First-principles data

- hexagonal TaB2: GGA-PBEsol (remark: without LO-TO splitting) highest phonon wavenumber at q = 0 (without LO–TO splitting) 814 cm^-1
- NiPdSi [P4/nmm]: MACE-MPA-0 (machine-learned potential) (remark: without LO-TO splitting) highest phonon wavenumber at q = 0 (without LO–TO splitting) 345 cm^-1
- Al5Ni2Nb [No. 139]: HSE (remark: without LO-TO splitting) highest phonon wavenumber at q = 0 (without LO–TO splitting) 374 cm^-1
- C4H6I2N2Zn [No. 63]: HSE06+D3(BJ) (remark: without LO-TO splitting) highest phonon wavenumber at q = 0 (without LO–TO splitting) 3178 cm^-1
- BaSrAl4O8 [P-31m]: SevenNet-l3i5 (machine-learned potential) (remark: without LO-TO splitting) highest phonon wavenumber at q = 0 (without LO–TO splitting) 904 cm^-1
- Mo3NbCN3 [Amm2]: PET-OMat-S (machine-learned potential) (remark: without LO-TO splitting) highest phonon wavenumber at q = 0 (without LO–TO splitting) 607 cm^-1
- HfSrBaS4 [No. 11]: PET-MAD-S 1.6 (machine-learned potential) (remark: without LO-TO splitting) highest phonon wavenumber at q = 0 (without LO–TO splitting) 410 cm^-1
- Ni3Au2Ga [Cmmm]: PET-OMat-S (machine-learned potential) (remark: without LO-TO splitting) highest phonon wavenumber at q = 0 (without LO–TO splitting) 226 cm^-1
- Pd2SbTe3 [No. 164]: PET-OMat-S (machine-learned potential) (remark: without LO-TO splitting) highest phonon wavenumber at q = 0 (without LO–TO splitting) 188 cm^-1
- Sn2ZnPbSeS3 [No. 8]: PET-OMat-S (machine-learned potential) (remark: doubtful: it relaxed to a cell whose proportions differ from the given one's by over 8%; without LO-TO splitting) highest phonon wavenumber at q = 0 (without LO–TO splitting) 292 cm^-1
- CoMoIrRh [Pmmm]: GGA-PBEsol (remark: without LO-TO splitting) highest phonon wavenumber at q = 0 (without LO–TO splitting) 209 cm^-1
- Ag3Co [No. 221]: HSE (remark: without LO-TO splitting) highest phonon wavenumber at q = 0 (without LO–TO splitting) 174 cm^-1
- BiHfSc [No. 129]: GGA-PBEsol (remark: without LO-TO splitting) highest phonon wavenumber at q = 0 (without LO–TO splitting) 209 cm^-1
- CrNb2Si6 [No. 21]: MACE-MPA-0 (machine-learned potential) (remark: without LO-TO splitting) highest phonon wavenumber at q = 0 (without LO–TO splitting) 423 cm^-1
- Al3In4AgBa2 [No. 115]: PET-OMat-S (machine-learned potential) (remark: without LO-TO splitting) highest phonon wavenumber at q = 0 (without LO–TO splitting) 252 cm^-1
- Ti3Ga3Al2 [Pmmm]: HSEsol (remark: without LO-TO splitting) highest phonon wavenumber at q = 0 (without LO–TO splitting) 342 cm^-1
- Ti2ZrTaW4Si4 [Amm2]: PET-MAD-S 1.6 (machine-learned potential) (remark: without LO-TO splitting) highest phonon wavenumber at q = 0 (without LO–TO splitting) 446 cm^-1
- ordered W0.5Mo0.5Se3 [No. 156]: PET-OMAD-S (machine-learned potential) (remark: without LO-TO splitting) highest phonon wavenumber at q = 0 (without LO–TO splitting) 303 cm^-1
- In4Ga2Se5S [P3m1]: PET-MAD-S 1.6+D3(BJ) (machine-learned potential) (remark: without LO-TO splitting) highest phonon wavenumber at q = 0 (without LO–TO splitting) 289 cm^-1
- C5FeO5 [C2/c], at 4.5 GPa: PET-OMAD-S+D3(BJ) (machine-learned potential) (remark: without LO-TO splitting) highest phonon wavenumber at q = 0 (without LO–TO splitting) 2122 cm^-1 [expt.: C5FeO5 (C2/c) at ambient pressure: highest zone-centre phonon 2116 cm⁻¹ (120 K, Raman spectroscopy)]
- galena (PbS): GGA-PBEsol (remark: without LO-TO splitting) highest phonon wavenumber at q = 0 (without LO–TO splitting) 72 cm^-1 [expt.: highest zone-centre phonon 65.04 cm⁻¹ (300 K, zone-centre TO phonon)]
- Zr3AlSe [Cmcm]: GGA-PBEsol (remark: without LO-TO splitting) highest phonon wavenumber at q = 0 (without LO–TO splitting) 346 cm^-1
- P2O2Te [No. 139]: GGA-PBEsol (remark: without LO-TO splitting) highest phonon wavenumber at q = 0 (without LO–TO splitting) 427 cm^-1
- ULa6O12 [No. 148], +1.5% isotropic strain within the (0001) plane: r²SCAN (remark: without LO-TO splitting) highest phonon wavenumber at q = 0 (without LO–TO splitting) 685 cm^-1